Q: What does DFT (PBE) give for Sc₃Ir₉B₄ (R3̄m, rhombohedral)?
A: The largest atomic magnetic moment is 0.36 μ_B, the magnetisation μ_0M is 0.04 T, the magnitude of the spin polarization at the Fermi level is 31 % and the energy of the lowest non-ferromagnetic order relative to the ferromagnetic state is 2 meV per magnetic atom.

Task: estimate the r2SCAN+U result for NiVF₆ (R3̄, rhombohedral).
Answer: largest atomic magnetic moment 1.75 μ_B, magnetisation μ_0M 0.00 T and energy of the lowest non-ferromagnetic order relative to the ferromagnetic state -8.2 meV per magnetic atom

Q: What does r2SCAN meta-GGA give for Ag5Pb2O6 (P3)?
A: The largest atomic magnetic moment is 0.37 μ_B, the magnetisation μ_0M is 0.06 T, the magnitude of the spin polarization at the Fermi level is 100 % and the energy of the lowest non-ferromagnetic order relative to the ferromagnetic state is 6 meV per magnetic atom.

Q: What does r2SCAN+U+rVV10 give for NaMnCl₄ (P2₁/c, monoclinic)?
A: The largest atomic magnetic moment is 3.78 μ_B, the magnetisation μ_0M is 0.34 T and the energy of the lowest non-ferromagnetic order relative to the ferromagnetic state is 2 meV per magnetic atom.

Q: What does r2SCAN+rVV10 give for RbTiCl₄ (Cmcm, orthorhombic)?
A: The largest atomic magnetic moment is 0.80 μ_B, the magnetisation μ_0M is 0.00 T and the energy of the lowest non-ferromagnetic order relative to the ferromagnetic state is -25 meV per magnetic atom.

In the lab, FePO4 (Pnma) shows an ordered moment of 4.15 μB (for Fe, at 2 K, by neutron diffraction, on a powder).
Task: estimate the r2SCAN meta-GGA result for FePO₄ (C222, orthorhombic) (remark: the magnetic order is undecided).
Answer: largest atomic magnetic moment 3.77 μ_B, magnetisation μ_0M 0.00 T and energy of the lowest non-ferromagnetic order relative to the ferromagnetic state -29.1 meV per magnetic atom

Task: estimate the r2SCAN+rVV10 result for NiFeO₂(OH)₂ (P1, triclinic).
Answer: largest atomic magnetic moment 3.77 μ_B, magnetisation μ_0M 0.00 T and energy of the lowest non-ferromagnetic order relative to the ferromagnetic state -40 meV per magnetic atom

Q: What does r2SCAN+U+rVV10 give for NaMnCl₃ (R3c, rhombohedral)?
A: The largest atomic magnetic moment is 4.47 μ_B, the magnetisation μ_0M is 0.00 T and the energy of the lowest non-ferromagnetic order relative to the ferromagnetic state is -28 meV per magnetic atom.